Computed values

GFN1-xTB (tight binding) run on GeSi4C (P3m1), neutral Si vacancy (site 2 of 4), 24-atom cell finished: D(E) averaged from about 0.4 eV below to about 0.4 eV above E_F = 0.275 states/eV per atom
MACE-MPA-0 (machine-learned potential) run on diaspore (HAlO2) (Pnma), (110) surface, 4.1 Å film finished: surface energy per unit area = 1.1 J/m^2 [experiment: HAlO2 (boehmite, Cmcm): mean surface energy = 0.5 J/m²]
PBE run on LaTi3Si4 (Pm), Sb substituting for Si (site 3 of 4), 12.5% Sb finished: D(E) averaged from about 0.4 eV below to about 0.4 eV above E_F = 0.616 states/eV per atom
PBEsol run on Pb3S2Te (P-3m1), Se substituting for Te, 1 in 4 (remark: doubtful: it includes the strain energy of another functional's geometry) finished: ΔE_sub = -0.3 eV
r²SCAN run on AlInN2(11-20) surface (#156), film 5.0 angstroms in thickness (remark: doubtful: it includes the strain energy of another functional's geometry) finished: surface energy per unit area = 1.7 J/m^2
PBEsol+D3(BJ) run on BiSbTe3 (R3m) (remark: doubtful: the gap is so narrow that the bands may be crossed or inverted) finished: calculated smallest direct gap = 0.059 eV
LDA run on Ge3N4 (#159), C on the N site (site 2 of 4), substituted fraction x = 1/16 (remark: doubtful) finished: total spin moment per cell = 0.333 μ_B, highest spin magnetic moment among all atomic sites = 0.146 μ_B
r²SCAN run on Cd3Ir3ThLa2 (#38) finished: D(E) averaged from about 0.4 eV below to about 0.4 eV above E_F = 0.558 states/eV per atom, E_mix (ref. ThIrCd and LaIrCd, both P-62m) = -14.66 meV atom⁻¹
PBE+D3(BJ) run on PbSiCS (#160), atomically thin sheet, 2 layers thick finished: mean nearest-neighbor separation = 2.034 Å, thickness t measured between outermost atomic centres = 11.85 Å, mean interlayer distance = 7.886 Å
PET-MAD-S 1.6 (machine-learned potential) run on FeB-type LaSi(010) surface (#62), film 10.0 angstroms in thickness finished: surface energy per unit area = 1.0 J/m^2
SCAN run on Si(110) surface, 5.8 Å layer with hydrogen surface passivation finished: EA = 3.3 eV
r²SCAN run on Rh6LuLaB4 (#191), neutral B vacancy defect (site 2 of 2), relative to the pure elements, supercell of 36 atoms finished: E_f = 0.7 eV
PBEsol run on Hg3Cd3SSe5 (#156), neutral S self-interstitial, 36-site supercell finished: calculated energy separation between the highest filled and lowest empty states = 0.000 eV
LDA run on HfTiO4 (P-421m), (100) surface, 9.3 Å film finished: mean nearest-neighbor separation = 1.880 Å, geometric slab thickness excluding atomic radii = 9.016 Å, minimum distance between any two atoms = 1.801 Å
HSE06@PBE run on AlGaN2(11-20) surface (#156), film 7.9 angstroms in thickness finished: calculated band gap = 3.4 eV
SevenNet-l3i5+D3(BJ) (machine-learned potential) run on BiSb3Se2Te4 (#8), neutral Sb vacancy defect (site 3 of 3), relative to the pure elements, supercell of 30 atoms finished: E_f = 1.2 eV
PW91 run on TaC, (001) slab, slab thickness of about 13 Å finished: D(E) averaged from about 0.2 eV below to about 0.2 eV above E_F = 0.279 states/eV per atom
HSE06@PBE run on AlGaTlP3(010) surface (#44), film 4.0 angstroms in thickness finished: calculated smallest direct gap = 2.078 eV
PBE run on In3GaAs2Sb2 (P-4m2), neutral In vacancy (next to 4 As), 32-atom cell, from the pure elements finished: E_f = 2.8 eV
PBEsol run on InScN2 (#156) (remark: doubtful) finished: hole effective mass (harmonic mean over directions) = 0.561 m0
r²SCAN run on rocksalt LaAs (#225), neutral O interstitial defect, 32-site supercell finished: D(E) averaged from about 0.4 eV below to about 0.4 eV above E_F = 0.067 states/eV per atom
r²SCAN run on Ta2Si, (101) slab, thickness ≈ 10 Å, Ni substituted for the outermost Si finished: D(E) averaged from about 0.2 eV below to about 0.2 eV above E_F = 0.916 states/eV per atom
TPSS run on Pb3S2Se (P-3m1), (10-10) surface, 7.3 Å film finished: EA = 4.0 eV
PBE run on ZrO2 (Pca21), (100) surface, 13.3 Å film finished: calculated band gap = 3.6 eV [experiment: bulk ZrO2 (P21/c): band gap = 5.3 eV]